Calculated properties

crystal  space group  system  theory  remark  highest zone-center phonon [cm⁻¹]  expt.
BeS (beryllium sulfide)  P4_2/mnm, no. 136  -  r²SCAN  without LO-TO splitting  620  -
BaPdBiO6 (barium palladium bismuth oxide)  P312, no. 149  using the BaPdSbO6 cell parameters  GGA-PBEsol  without LO-TO splitting  610  -
SrPdPt2O6 (strontium palladium platinum oxide)  Cmmm, no. 65  (100) biaxial strain, ε = +3%  GGA-PBEsol  without LO-TO splitting  658  -
omega-phase Ti  -  uniaxial ε_[0001] = +1.5%, ε⊥ = 0  HSE  without LO-TO splitting  244  -
CaCu4Cd intermetallic  F-43m, no. 216  -  MACE-MPA-0 (machine-learned potential)  without LO-TO splitting  219  -
TaNiGe2 (tantalum nickel germanide)  P4/mmm, no. 123  -  HISS  without LO-TO splitting  212  -
SrMg3Cd2 intermetallic  P6/mmm, no. 191  -  PET-OMat-S (machine-learned potential)  without LO-TO splitting  281  -
NiO2 (nickel oxide)  P6_3mc, no. 186  (0001) biaxial strain, ε = +1.5%  HSE06+D3  without LO-TO splitting  700  -
LiB  P63/mmc  on the lattice of IrB  HSEsol  without LO-TO splitting  618  -
ordered CdSe0.8Te0.2  R3m, no. 160  -  GGA-PBEsol  without LO-TO splitting  193  -
InAlPSb  P222_1, no. 17  -  PET-OMAD-S (machine-learned potential)  without LO-TO splitting  372  -
ScCd3AlO6 (scandium cadmium aluminum oxide)  R3m, no. 160  P = 16 GPa  GGA-PBEsol  without LO-TO splitting  765  -
ordered Cs1.5Rb0.5Te  P-4m2, no. 115  (001) biaxial strain, ε = +1.5%  vdW-DF3-opt1  without LO-TO splitting  83  -
La2Cr2O3Se2  I4/mmm  on the lattice of La2Cr2O3S2  r²SCAN  without LO-TO splitting  482  -
TaPd2Ni  P4/mmm  -  r²SCAN  without LO-TO splitting  221  -
scheelite GdVO4  -  -  HSE  without LO-TO splitting  876  highest zone-centre phonon = 830 cm⁻¹ (Raman)
ZrCd2 intermetallic  Fddd, no. 70  -  GGA-PBEsol  without LO-TO splitting  166  -
PbBr2  Fm-3m  -  GGA-PBEsol  without LO-TO splitting  115  -
Hf2VMo2  R-3m  +2.4% uniaxial strain along [11-20]  r²SCAN  without LO-TO splitting  219  -
SrAl2Si2O8  P-3, no. 147  using the BaAl2Si2O8 cell parameters  GGA-PBEsol  without LO-TO splitting  1124  -
ZrSnPtS6 (zirconium tin platinum sulfide)  Cm, no. 8  -  rVV10  without LO-TO splitting  350  -
Pd5Sn7 intermetallic  I4mm, no. 107  -  HSE  without LO-TO splitting  203  -
PdNi2AgCu2  Cmmm  -  r²SCAN  without LO-TO splitting  291  -
CaRuO4 (calcium ruthenium oxide)  I4_1/a, no. 88  (001) biaxial strain, ε = -0.5%  MACE-MPA-0 (machine-learned potential)  without LO-TO splitting  763  -
CaCrMnP2 (calcium chromium manganese phosphide)  I-4m2, no. 119  -  PET-OMat-S (machine-learned potential)  without LO-TO splitting  392  -
Ba2Zn4AlGaSn2  Amm2, no. 38  -  GGA-PBEsol  without LO-TO splitting  263  -
CrMo2Pd6Zn3 intermetallic  Cmmm, no. 65  -  SevenNet-l3i5 (machine-learned potential)  not the ground state; doubtful: it relaxed to a cell whose proportions differ from the given one's by over 8%; without LO-TO splitting  219  -
NiSi (nickel silicide)  P2_13, no. 198  using the NiGe cell parameters  HSEsol  without LO-TO splitting  339  NiSi (Pnma): highest zone-centre phonon = 398 cm⁻¹ (film, Raman scattering at room temperature)
Ga7N2P2As3  R3m, no. 160  -  PET-OMat-S (machine-learned potential)  without LO-TO splitting  557  -
Y2AlSi2 (yttrium aluminum silicide)  Immm, no. 71  -  GGA-PBEsol  without LO-TO splitting  373  -
SrMgPCl  P3m1  -  GGA-PBEsol  without LO-TO splitting  307  -
MgCd3SeTe3  P3m1  -  PET-OMAD-S+D3(BJ) (machine-learned potential)  without LO-TO splitting  275  -